Experiment gives KI (Fm-3m) a volume of 44.09 Å³/atom (diffraction). Within PBEsol+D3(BJ), rock-salt KI is found to have a volume per atom of 40 Å^3/atom.

Within RPBE, Rb5Au3 (P3m1) is found to have a volume per atom of 55 Å^3/atom.